Calculated properties

Pb2Ge2STe3 (#160) (under biaxial strain of +3.6% in the (0001) plane) was studied in PBEsol, where its atomic volume equals 28.7 A^3/atom.
Within OFR2, Pt6Ti2HfSr3 (#65) is found to have an atomic volume of 19.9 A^3/atom.
Within PET-MAD-S 1.6 (machine-learned potential), Zn5BeSe6 (#156) is found to have an atomic volume of 21.9 A^3/atom.
Within LDA, Ga2In2S3Se (#156) (under an applied pressure of 3 GPa) is found to have an atomic volume of 21.9 A^3/atom.
Within r²SCAN+rVV10, Sn3S3Se2Te (#156) is found to have an atomic volume of 25.6 A^3/atom.
Within PBEsol, CdZnSi2As4 (#82) is found to have an atomic volume of 22.6 A^3/atom.
Within PBEsol, Pt6WV (#187) is found to have an atomic volume of 14.8 A^3/atom.
HgAt2 (#137) was studied in HSE06+D3, where its atomic volume equals 44.4 A^3/atom.
Within PBEsol, Sn2La6ON (#225) is found to have an atomic volume of 25.2 A^3/atom.
Within HSE06, Sn2GeSi5 (#156) (under biaxial strain of -0.8% in the (0001) plane) is found to have an atomic volume of 23.5 A^3/atom.
Within rVV10, NaSr4B3N6 (Im-3m) is found to have an atomic volume of 15.5 A^3/atom. In experiments on it, the volume is 15.48 Å³/atom (diffraction).
Within HSE06, CoIrNb (#194) (under uniaxial strain of +2.4% in the [11-20] direction) is found to have an atomic volume of 13.7 A^3/atom.
Within MS-PBEl, TiMo2Si3 (#38) (under uniaxial strain of -1.5% in the [010] direction) is found to have an atomic volume of 14.1 A^3/atom.
NiNb11 (#71) was studied in SevenNet-0 (machine-learned potential), where its atomic volume equals 17.7 A^3/atom.
Ta2CrIr (P4/mmm) (at 4 GPa) was studied in LDA, where its atomic volume equals 14.6 A^3/atom.
Within r2SCAN, GeSi3 (P2/m) is found to have an atomic volume of 20.7 A^3/atom.
Within rev-vdW-DF2, GaInSSe (#156) (under biaxial strain of +0.75% in the (0001) plane) is found to have an atomic volume of 25.8 A^3/atom.
Within PBEsol, K2PbSe2O8 (R-3m) (-1.6% biaxial strain in the (11-20) plane) is found to have an atomic volume of 14.9 A^3/atom.
Within r2SCAN, Sn4SSeTe2 (#166) (under an applied pressure of 6 GPa) is found to have an atomic volume of 26.2 A^3/atom.
CaRhSn (P4/nmm) was studied in MACE-MPA-0 (machine-learned potential), where its atomic volume equals 23.9 A^3/atom.
Within rVV10, HfS2 (R-3m) is found to have an atomic volume of 23.2 A^3/atom.
Within PBEsol, In4P2AsSb (#156) (under an applied pressure of 1 GPa) is found to have an atomic volume of 27.8 A^3/atom.
CaNaClBr2 (#63) was studied in LDA, where its atomic volume equals 25.8 A^3/atom.
Within MS-PBEl, TaO (P4/nmm) is found to have an atomic volume of 11.5 A^3/atom. When TaO (Fm-3m) is measured, the volume is 10.81 Å³/atom (diffraction).